Simulation summary

r2SCAN meta-GGA predicts that monoclinic aluminium selenide (space group Cc) has a C11 of 53.5 GPa, a C12 of 17.4 GPa, a C13 of 15.1 GPa, a C22 of 57.3 GPa, a C23 of 18.5 GPa and a C33 of 93.1 GPa. HSE06 hybrid DFT predicts that monoclinic Na₃TmBi₂S₆ (space group C2/m) (remark: 4f levels left out) has a calculated VBM–CBM gap of 2.7 eV. r2SCAN+U predicts that trigonal TlCdMoF₆ (space group P-31c) has a CBM effective mass of 0.71 mₑ. r2SCAN meta-GGA gives LaYRu4 (space group R3m) a d(log moment)/d(log volume) of 6.93 and a hydrostatic bulk modulus of 145 GPa. r2SCAN shifted to the HSE06 gap predicts that tetragonal La₅InS₈ (space group I-4) has a n_∞ of 2.80, an ε_∞ of 7.84, a RI at 589 nm of 3.38, a long-wavelength birefringence of 0.030, a birefringence at 589 nm of 0.267 and a direct optical absorption onset E_onset at 1 μm⁻¹ of 1.99 eV. r2SCAN meta-GGA predicts that orthorhombic SrCoN₃ (space group Cmcm) has a magnetization M of 0.0 μB per atom. r2SCAN+U gives LaU2O7 (space group P21/m) a hole effective mass along the a axis of 1.9 mₑ and a m_h* along b of 3.8 mₑ. r2SCAN+U predicts that rhombohedral ordered In₀.₅Ga₀.₅CrO₃ (space group R3) has a dE_g/dP of 12.1 meV/GPa, a calculated volume deformation potential of the band gap a_V of -2.60 eV, a calculated derivative of the smallest direct gap with respect to ln V of -2.60 eV, a d(log moment)/d(log volume) of 0.18 and a hydrostatic bulk modulus of 215 GPa. r2SCAN+rVV10 gives C14H4N2O8Pb2 (space group C2/c) a calculated smallest direct gap of 2.41 eV and a calculated band-gap energy (incl. SOC) of 2.24 eV. r2SCAN meta-GGA gives monoclinic ordered Y₃PTe₀.₅Se₁.₅ (space group C2/m) a mean net atomic charge of Y from Bader analysis of 1.74 e, a mean net atomic charge of P from Bader analysis of -2.15 e, a mean net atomic charge of Te from Bader analysis of -1.46 e and a mean net atomic charge of Se from Bader analysis of -1.56 e. r2SCAN meta-GGA gives cubic SrPd₄Ag (space group F-43m) an interband ε_2 at 0.5 eV of 93, an interband ε_2 at 0.75 eV of 50, an interband ε_2 at 1 eV of 37, an interband ε_2 at 1.25 eV of 17, an interband ε_2 at 1.5 eV of 19 and an interband ε_2 at 2 eV of 13. r2SCAN meta-GGA gives Ba3MgZn2 (space group P4/mmm) an interband ε_2 at 0.5 eV of 43, an interband ε_2 at 0.75 eV of 33, an interband ε_2 at 1 eV of 23, an interband ε_2 at 1.25 eV of 14, an interband ε_2 at 1.5 eV of 11 and an interband ε_2 at 2 eV of 13. r2SCAN meta-GGA predicts that monoclinic La₃Ru₂Sn₃ (space group C2/m) has a C46 of -2.1 GPa. r2SCAN meta-GGA gives monoclinic KAu(IO₃)₄ (space group C2) a hull distance of 0.0 meV atom⁻¹, a cohesive energy of 2.87 eV atom⁻¹, a calculated density of 5.31 g/cm3 and a formation energy E_f calculated with spin–orbit coupling (SOC) of -0.447 eV atom⁻¹. r2SCAN meta-GGA predicts that monoclinic BaInAmO₄ (space group P2₁/c) has a size of the spin moment per americium atom with spin-orbit interaction included of 5.09 Bohr magnetons and a total spin magnetic moment with spin-orbit coupling of 5.83 μB per formula unit. r2SCAN+U predicts that cubic LaMn₃Rh₄O₁₂ (space group Im-3) has an average QTAIM atomic volume of La of 16.4 Å³, an average QTAIM atomic volume of Mn of 9.0 Å³, an average QTAIM atomic volume of Rh of 11.3 Å³ and an average QTAIM atomic volume of O of 10.4 Å³. r2SCAN meta-GGA gives monoclinic Ba₄AsPBr₂ (space group P2/m) a r2SCAN-calculated gap in the absence of spin-orbit effects of 1.37 eV. r2SCAN+U predicts that rhombohedral nickel trifluoride (space group R-3) has a N_v at 300 K of 7.5e+20 cm⁻³, a spacing between the uppermost valence band and the next one of like spin of 0.08 eV and an E_VBM − E_VBM(opposite spin) of 0.10 eV. HSE06 hybrid DFT gives monoclinic C₁₃H₁₆O₄ (space group P2₁) a calculated VBM–CBM gap of 5.5 eV. r2SCAN meta-GGA gives rhombohedral AuSbAs₂ (space group R3m) an unscreened Drude plasma frequency ħω_p of 9.18 eV, a minimum unscreened plasma energy over polarizations of 9.07 eV, a first (lowest) plasmon energy of 16.76 eV, a localized surface plasmon resonance quality factor −ε_1/ε_2 at 633 nm of 2.0, a solar absorptance at zero transmittance of 12 % and a light transmittance τ_v of a 10 nm layer of 13 %. r2SCAN meta-GGA gives InP3O9 (space group Cc) a mean net atomic charge of In from Bader analysis of 2.19 e, a mean net atomic charge of P from Bader analysis of 3.91 e and a mean net atomic charge of O from Bader analysis of -1.55 e. r2SCAN meta-GGA predicts that cubic VCoRuZn (space group F-43m) has an average volume per atom of 12 A^3/atom. r2SCAN+U predicts that tetragonal CuMg₆ZnO₈ (space group P4/mmm) has a Cu–O nearest-neighbor distance of 2.04 Å, a Mg–O nearest-neighbor distance of 2.04 Å and a Zn–O nearest-neighbor distance of 2.10 Å. r2SCAN meta-GGA gives monoclinic SmCuS₂ (space group P2₁/c) an average volume per atom of 19 A^3/atom. In the lab, it shows a volume of 19.29 Å³/atom (diffraction).